Calculated properties

- In2S3 (space group R-3c, rhombohedral): BLYP (remark: without LO-TO splitting) highest Γ-point phonon frequency 295 cm⁻¹ [observed: In2S3 (beta, I41/amd): highest zone-centre phonon = 368 cm⁻¹ (300 K, Raman)]
- V4Ag5 (space group I4/mmm): DFT (PBE) atomic volume 16.2 A^3/atom
- Ga3GdO6 (space group Cm, monoclinic): MACE-MPA-0 (machine-learned potential) minimum optical phonon frequency ω_min at the Γ point (imaginary modes negative) 53.21 cm⁻¹
- HfSi5N8 (space group Pm, monoclinic): GLLB-SC harmonic mean of the directional hole effective masses 1.369 m_0
- corundum-type In2O3 (space group R-3c, rhombohedral), +3.6% biaxial strain parallel to (0001): DFT (PBEsol) atomic volume 13.5 A^3/atom [observed: unstrained In2O3 (R-3c): volume = 12.61 Å³/atom (diffraction)]
- ordered NiGe0.25Si0.75 (space group Pm, monoclinic): r2SCAN meta-GGA (remark: doubtful: it includes the strain energy of another functional's geometry) E_form -0.41 eV per atom
- ordered W0.75Mo0.25Te2 (space group P-6m2, hexagonal), uniaxial strain ∥ [11-20]: -2.4%: rev-vdW-DF2 (remark: doubtful) CBM effective mass 0.45 m_0
- SnIn (space group C2/m): WC electronic DOS in a window of about ±0.2 eV centered on the Fermi energy 0.471 states/eV per atom, average band velocity magnitude at EF 13.07 10⁵ m/s
- CaCuP (space group P63/mmc, hexagonal), (0001)-plane biaxial strain: +1%, cell clamped out of plane: DFT (PBEsol) (remark: doubtful) average in-plane stress (tensile positive) 2.435 GPa
- Li2TaAsO6 (space group P4/m, tetragonal): DFT (PBE) (remark: doubtful) calculated minimum direct band gap 1.518 eV
- PtAgCuAl (space group Pmmm), +0.8% uniaxial strain along [010]: SevenNet-l3i5 (machine-learned potential) atomic volume 14.8 A^3/atom
- PbCaF4 (space group R-3m, rhombohedral): DFT-LDA harmonic mean of the directional hole effective masses 4.533 m_0
- WP2 (space group Cmc21): DFT (PBE) electronic DOS in a window of about ±0.2 eV centered on the Fermi energy 0.185 states/eV per atom
- TaWTe4 (space group P-6m2), -3% biaxial strain in the (0001) plane: rev-vdW-DF2 (remark: doubtful) strain energy per atom 23.10 meV per atom
- 2H-WSe2, -3.6% biaxial strain parallel to (0001): PBE0@PBE calculated minimum direct band gap 2.758 eV [observed: unstrained WSe2 (P63/mmc): smallest direct gap = 1.69 eV (0 K, reflectance of the A exciton)]
- pyrite-type CdS2 (space group Pa-3, cubic): DFT (PBE) atomic volume 21.9 A^3/atom